DFT results

monoclinic Au4ZrLu in C2/m, monoclinic
functional: SevenNet-l3i5 (machine-learned potential)
formation energy: -0.74 eV/atom

monoclinic Ga3InCu4O8 in P2/m, monoclinic
functional: DFT (PBEsol)
formation energy: -1.29 eV/atom

triclinic Re3Te2Se2Br in P-1, triclinic, 2D sheet, number of layers: 1
functional: PET-OMat-S+D3(BJ) (machine-learned potential)
formation energy: -0.24 eV/atom

orthorhombic HfSiTe4 in Cmc2_1, orthorhombic
functional: LAK
remark: doubtful: it includes the strain energy of another functional's geometry
formation energy: -0.38 eV/atom

β-SbO2
functional: PBE+D3(BJ)
remark: doubtful: it includes the strain energy of another functional's geometry
formation energy: -1.37 eV/atom
observed: Sb2O4 (cervantite, Pna21): formation enthalpy -907.5 kJ/mol (298.15 K)

zinc-blende GaN in F-43m, cubic
functional: PW91
remark: doubtful: it includes the strain energy of another functional's geometry
formation energy: -0.49 eV/atom
observed: GaN (P63mc): formation enthalpy -100 kJ/mol, or -0.54 eV/atom

orthorhombic NiTi3Si4 in Pmc2_1, orthorhombic
functional: DFT (PBEsol)
remark: doubtful: it includes the strain energy of another functional's geometry
formation energy: -0.63 eV/atom

zinc-blende BP in F-43m
functional: r2SCAN+D4
formation energy: -0.51 eV/atom
observed: formation enthalpy -27.6 kcal/mol (cubic, 298 K)